Computed values

[rigid-ion Morse (force field)] orthorhombic MgZnO₂ (magnesium zinc oxide) (Cmmm, #65): V/N = 12.4 A^3/atom
[DFT-PBEsol] manganese aluminum boride MAB phase (Cmmm, #65): V/N = 8.8 A^3/atom; vs experiment: volume 9.35 Å³/atom (diffraction)
[MACE-MPA-0 (machine-learned potential)] YTaO4 (P21/c): V/N = 13.5 A^3/atom; vs experiment: YTaO4 (P2/c): volume 12.22 Å³/atom (diffraction)
[DFT-r2SCAN] ZnIn2Te4 (I-4): V/N = 34.3 A^3/atom